First-principles data

Formula  Symmetry  System  observed  Theory  Remark  Result
NZr  #194  on the lattice of NbN  NZr (Fm-3m): plasma energy 8.07 eV (at room temperature, by spectroscopic ellipsometry, on an epitaxial film), plasma energy 7.66 eV (film, 295 K, Drude-Lorentz fit to published optical spectra), plasma energy 7.35 eV (film, 295 K, Drude-Lorentz fit to published optical spectra)  PBE  -  density of electronic states g(E) within roughly 0.2 eV on either side of the Fermi level 0.310 states/eV per atom; average electron speed at the Fermi level 5.105 10⁵ m/s; free-carrier plasma energy averaged over all directions 5.792 eV; Drude ħω_p (ab-plane component) 4.478 eV; ω_p ∥ c 7.782 eV; ρ_0λ averaged over transport directions 9.799 10⁻¹⁶ Ω m²
CoFe2  Cmmm  -  -  PW91  -  density of electronic states g(E) within roughly 0.2 eV on either side of the Fermi level 0.413 states/eV per atom; degree of spin polarisation around E_F -8.04 %; largest local magnetic moment (spin contribution) 2.671 μB
C4MoTi2W  #12  +3% biaxial strain in the (001) plane, other dimensions held  -  r²SCAN  -  density of electronic states g(E) within roughly 0.2 eV on either side of the Fermi level 0.326 states/eV per atom; strain energy E_s 41.03 meV per atom; average in-plane normal stress (+ tensile, − compressive) 20.07 GPa
Mg3ZnO4  Cmmm  -1.2% biaxial strain in the (001) plane  -  PBE  -  volume 9.6 Å³/atom
BeLiP  #129  +1.5% biaxial strain in the (001) plane, other dimensions held  -  LDA  -  calculated band gap 1.06 eV
rocksalt CV  -  -  Poisson's ratio 0.22 (298 K)  PBEsol  -  stiffness matrix element C44 204.7 GPa; isotropic Poisson ratio (VRH) 0.212; v_L (polycrystal) 10.35 km s⁻¹; transverse elastic wave velocity in the polycrystal 6.254 km s⁻¹; θ_D from the mean sound velocity 1000 K
GeSi2O6  C2  +2% uniaxial strain along [100]  -  rigid-ion Morse (force field)  -  frequency of the lowest Γ-point optical mode (negative values denote imaginary frequencies) 122.0 cm⁻¹
AlCuFN  #156  -  -  PET-MAD-S 1.6 (machine-learned potential)  -  volume 11.6 Å³/atom
Mn2ZnS3  Immm  +4.5% uniaxial strain along [001], other dimensions held  -  HSEsol  not the ground state  largest local magnetic moment (spin contribution) 4.381 μB
GeSi3  P2/m  +1% uniaxial strain along [100]  Si0.75Ge0.25 (diamond-type random alloy, Fd-3m): highest zone-centre phonon 502 cm⁻¹ (film, 300 K, Raman scattering)  PET-OMAD-S (machine-learned potential)  without LO-TO splitting  ω_max(Γ) 485 cm⁻¹
Se  #152  -  C33 74.1 GPa (hexagonal, single crystal, 300 K), C44 14.9 GPa (hexagonal, single crystal, 300 K)  PBE+D3(BJ)  -  stiffness matrix element C33 98.37 GPa; stiffness matrix element C44 37.35 GPa
YGaAl2N4  Pm  on the lattice of InGaAl2N4  -  PBEsol  -  mean distance to the closest neighbouring atom 1.908 Å; Y-site bond length averaged over the 4 nearest neighbours 2.158 Å
Ge2N8Si3Sn  #6  -  -  PBEsol  -  CBM effective mass 0.35 mₑ
AlAsIn2Sb2  #156  -  -  PBEsol  -  ΔH_f -0.09 eV per atom
Se4SnTi  -  two-dimensional structure, -1.5% biaxial strain in its plane  -  PET-OMat-S (machine-learned potential)  -  strain energy E_s 4.006 meV per atom; average in-plane stress (tensile positive) -1.094 N/m
ZnTiIr2  Fm-3m  -  -  LDA  without LO-TO splitting  ω_max(Γ) 252 cm⁻¹